First-principles data

With LDA, we obtain for SnCaHf2O6 in Amm2 (lattice parameters set to SnSrHf2O6 values) a calculated direct band gap of 3.226 eV. With PBE, we obtain for Co2PdNiGe4 in Pm a near-Fermi-level density of states (DOS, window half-width ≈ 0.2 eV) of 0.320 states/eV per atom. Calculations on SnSiO4 in C2 (+1.2% (010) biaxial strain) with PBE yield a strain energy of 0.754 meV/atom and a mean in-plane normal stress in the tension-positive convention of 0.799 GPa. With PBE+D3(BJ), we obtain for CuMgO2 in P-6m2 a net magnetic moment μ of 0.08 Bohr magnetons per atom. With PBE, we obtain for SrMn4As6 in P-1 a volume per atom of 18.8 Å^3/atom. With MACE-MPA-0 (machine-learned potential), we obtain for InGaAl2S6 in P-3m1 a GH of 31.86 GPa, an E_Hill of 85.21 GPa, a C11 of 126.4 GPa, a C12 of 85.79 GPa, a C13 of 50.30 GPa and a C33 of 160.8 GPa. With PET-OMAD-S (machine-learned potential), we obtain for TiTa4NbC6 in Cm (uniaxial strain ε = -1.5% along [010]) a volume per atom of 10.7 Å^3/atom. With PET-OMat-S (machine-learned potential), we obtain for rhombohedral V2O3 (+4.5% [11-20]/[1-100] shear strain) a strain energy of 4.102 meV/atom and a shear component of the stress tensor of 2.848 GPa. Calculations on K3MoI6 in Fm-3m with HSE06@PBE yield a largest on-site spin moment of 2.332 Bohr magnetons. Calculations on Mg2BiVN4 in I-4m2 (lattice parameters set to Mg2BiNbN4 values) with PBE yield a DOS at EF of 0.328 states/eV per atom. Calculations on CuIn in R-3m (at 10 GPa) with LDA yield a calculated band gap Eg of 0.00 eV. Calculations on SrZrO2Te in P4/mmm with PBEsol (remark: doubtful) yield a reciprocal of the direction-averaged inverse hole effective mass of 1.763 m_e. Calculations on WMo3S6Se2 in Pm with r2SCAN+D3(BJ) yield a reciprocal of the direction-averaged inverse hole effective mass of 0.757 m_e. Calculations on HfSSe in P3m1 (-0.5% (0001) biaxial strain) with GW (G₀W₀@PBE) yield a calculated direct band gap of 2.338 eV. Calculations on δ-MoN in P63mc (-3% uniaxial strain along [0001]) with PBEsol yield a near-Fermi-level density of states (DOS, window half-width ≈ 0.4 eV) of 0.373 states/eV per atom, a strain energy of 18.07 meV/atom and a stress along the uniaxial loading direction (positive for tension) of -18.79 GPa. With PBE, we obtain for LiScF4 in R-3m (at a pressure of 3 GPa) a ΔV/V0 of -4.406 %. Calculations on EuGe2-type BaSi2 (-3% (0001) biaxial strain) with revPBE yield a near-Fermi-level density of states (DOS, window half-width ≈ 0.2 eV) of 0.280 states/eV per atom, a Fermi velocity averaged over the Fermi surface of 5.615 10⁵ m/s, a strain energy of 18.15 meV/atom and a mean in-plane normal stress in the tension-positive convention of -3.958 GPa. Calculations on a sheet of WReS4 (-2% uniaxial strain in its plane, at right angles to a shortest lattice vector) with PBE+rVV10L yield a near-Fermi-level density of states (DOS, window half-width ≈ 0.2 eV) of 0.494 states/eV per atom. Calculations on In4N2PAs in Pm with PBE yield a near-Fermi-level density of states (DOS, window half-width ≈ 0.2 eV) of 0.150 states/eV per atom. With PBEsol, we obtain for a sheet of In3Ga3Se2STe3 a calculated band gap Eg of 0.28 eV. With HSE06@PBE, we obtain for Ba2ZrSnO6 in Fm-3m (-1% (001) biaxial strain) a calculated band gap Eg of 5.68 eV. In experiments on unstrained BaZr0.5Sn0.5O3 (alloy, Pm-3m), the band gap is 4.2 eV (UV-vis diffuse reflectance at room temperature). Calculations on Cu2CoSnS4 in Fmm2 with LDA yield a net magnetic moment μ of 0.00 Bohr magnetons per atom. Calculations on a sheet of As4Se3S3 (+2% uniaxial strain along a shortest lattice vector, other dimensions held) with PBE yield a calculated band gap Eg of 2.01 eV. With r2SCAN, we obtain for Ga3AlN4 in R-3m an incompressibility of 253 GPa.